tetragonal InTiTaO6 (space group P42nm, no. 102) / DFT-HSE06 / calculated band gap: 3.90 eV
orthorhombic Mg2TiS4 (space group Cmmm, no. 65) / DFT-HSE06 / calculated band gap: 1.46 eV
SrO (space group P63/mmc) / DFT-HSE06 / calculated band gap: 4.99 eV; vs measured: SrO (Fm-3m): band gap 5.8 eV
monoclinic Zn2B2O5 (space group Cm, no. 8) / r²SCAN+rVV10 / calculated band gap: 3.71 eV
monoclinic Sc2(CN2)3 (space group C2/m, no. 12) / DFT-HSE06 / calculated band gap: 3.60 eV
metacinnabar (HgS) / DFT-HSE06 / calculated band gap: 0.39 eV; vs measured: HgS (F-43m): optical gap 0.54 eV (film, absorption edge from transmission and reflection)
Pd5ZnSe (space group P4/mmm) / DFT-r2SCAN / calculated band gap: 0.00 eV
rhombohedral ScSn2TaO6 (space group R3m, no. 160) / DFT-HSE06 / calculated band gap: 3.65 eV
monoclinic MoMn2P12 (space group C2/c, no. 15) / DFT-r2SCAN / calculated band gap: 0.25 eV
orthorhombic ScTeBr (space group Pmmn, no. 59) / DFT-HSE06 / calculated band gap: 1.25 eV
rhombohedral TlSbSe2 (space group R-3m, no. 166) / r²SCAN+rVV10 / calculated band gap: 0.00 eV; vs measured: TlSbSe2 (monoclinic, P21): band gap 0.82 eV (single crystal)
orthorhombic ZrNbSi (space group Pnma, no. 62) / DFT-r2SCAN / calculated band gap: 0.00 eV
Cu3SnS4 (space group I-42m) / DFT-r2SCAN / calculated band gap: 0.00 eV; vs measured: Cu3SnS4 (tetragonal, I-42m): optical gap 1.47 eV (film, 298 K, Tauc plot)
NaB2PO6 (space group P21) / DFT-r2SCAN / calculated band gap: 6.82 eV
RbKSe3 (space group Cmc21) / DFT-HSE06 / calculated band gap: 1.61 eV
LiNbTe2 (space group P-3m1) / DFT-r2SCAN / calculated band gap: 0.00 eV